First-principles data

crystal & symmetry & case & functional & result & measured \\
\hline
HfZrC2 & R-3m & (0001) plane strained biaxially by -1% & GGA-PBE & lowest q = 0 optical phonon frequency ν_opt (minus sign if imaginary) 161.1 1/cm & - \\
Sr2MgReS6 & Fm-3m & - & MACE-MPA-0 (machine-learned potential) & lowest q = 0 optical phonon frequency ν_opt (minus sign if imaginary) -99.87 1/cm & - \\
α-cristobalite GeO2 & P41212 & - & GGA-PBE & lowest q = 0 optical phonon frequency ν_opt (minus sign if imaginary) 66.79 1/cm; average electronic part of the relative permittivity 2.899; mean long-wavelength refractive index 1.703; ne − no -0.009 & GeO2 (P42/mnm): electronic permittivity 4.4 (along c); GeO2 (hexagonal, P3121): size of the birefringence 0.04; GeO2 (quartz, P3121): refractive index 1.735 \\
lutetium tantalate (LuTaO4) & P-4m2 & - & r²SCAN & lowest q = 0 optical phonon frequency ν_opt (minus sign if imaginary) -166.2 1/cm & - \\
ZrHf2N4 & Pm & - & PET-OMat-S (machine-learned potential) & lowest q = 0 optical phonon frequency ν_opt (minus sign if imaginary) 65.09 1/cm & - \\
V2O2Se & I4/mmm & - & MACE-MPA-0 (machine-learned potential) & lowest q = 0 optical phonon frequency ν_opt (minus sign if imaginary) -66.32 1/cm & - \\
zinc silicon nitride (ZnSiN2) & P3m1 & - & PET-OMAD-S (machine-learned potential) & lowest q = 0 optical phonon frequency ν_opt (minus sign if imaginary) 174.1 1/cm & - \\
SiGe & P-6m2 & -1.6% uniaxial strain along [11-20] & GFN1-xTB (tight binding) & lowest q = 0 optical phonon frequency ν_opt (minus sign if imaginary) 46.65 1/cm & - \\
rock-salt BaS & Fm-3m & -2% uniaxial strain along [001] & GGA-PBEsol & lowest q = 0 optical phonon frequency ν_opt (minus sign if imaginary) 138.8 1/cm; average electronic part of the relative permittivity 5.046 & unstrained BaS (rock-salt, Fm-3m): electronic permittivity 4.64 \\
AlGa2P2As & I-4m2 & - & GGA-PBEsol & lowest q = 0 optical phonon frequency ν_opt (minus sign if imaginary) 80.73 1/cm & - \\
HfWCN & R3m & - & PET-OMat-S (machine-learned potential) & lowest q = 0 optical phonon frequency ν_opt (minus sign if imaginary) 112.4 1/cm & - \\
CoNiCuGa & F-43m & - & MACE-MPA-0 (machine-learned potential) & lowest q = 0 optical phonon frequency ν_opt (minus sign if imaginary) 153.7 1/cm & - \\
wurtzite boron phosphide & - & pressurized to 7.5 GPa & GGA-PBEsol & lowest q = 0 optical phonon frequency ν_opt (minus sign if imaginary) 206.2 1/cm; average electronic part of the relative permittivity 9.261 & BP (zinc-blende, F-43m) at ambient pressure: electronic permittivity 8.2 \\
Mn2GaAlPb2 & P4mm & - & MACE-MPA-0 (machine-learned potential) & lowest q = 0 optical phonon frequency ν_opt (minus sign if imaginary) 50.29 1/cm & - \\
Ni2CuInSb & P3m1 & - & MACE-MPA-0 (machine-learned potential) & lowest q = 0 optical phonon frequency ν_opt (minus sign if imaginary) 76.67 1/cm & - \\
NaAgF2 & P4/mmm & - & GGA-PBEsol & lowest q = 0 optical phonon frequency ν_opt (minus sign if imaginary) 77.85 1/cm; average electronic part of the relative permittivity 3.275; mean long-wavelength refractive index 1.810 & - \\
Ga5P4As & I-4 & - & PET-OMat-S+D3(BJ) (machine-learned potential) & lowest q = 0 optical phonon frequency ν_opt (minus sign if imaginary) 101.5 1/cm & - \\
Ca2SO & P4/mmm & - & vdW-DF-C09 & lowest q = 0 optical phonon frequency ν_opt (minus sign if imaginary) -149.4 1/cm & - \\
CdZnTe2 & R3m & pressurized to 0.5 GPa & PET-OMat-S (machine-learned potential) & lowest q = 0 optical phonon frequency ν_opt (minus sign if imaginary) 31.94 1/cm & - \\
K3Cl2Br & P-3m1 & (0001) plane strained biaxially by +1% & CHGNet 0.3.0 (machine-learned potential) & lowest q = 0 optical phonon frequency ν_opt (minus sign if imaginary) 70.54 1/cm & - \\
HgZnSSe & R3m & +3% biaxial strain in (0001), no Poisson relaxation & GGA-PBE & lowest q = 0 optical phonon frequency ν_opt (minus sign if imaginary) 38.25 1/cm & - \\
Al3NPAs & P3m1 & (0001) plane strained biaxially by +1% & MACE-MPA-0 (machine-learned potential) & lowest q = 0 optical phonon frequency ν_opt (minus sign if imaginary) 84.69 1/cm & - \\
θ-tantalum nitride & P-6m2 & (0001) plane strained biaxially by -1.2% & GGA-PBE & lowest q = 0 optical phonon frequency ν_opt (minus sign if imaginary) 525.9 1/cm & - \\
TaCoAl10 & R-3 & - & PET-OMat-S (machine-learned potential) & lowest q = 0 optical phonon frequency ν_opt (minus sign if imaginary) 97.12 1/cm & - \\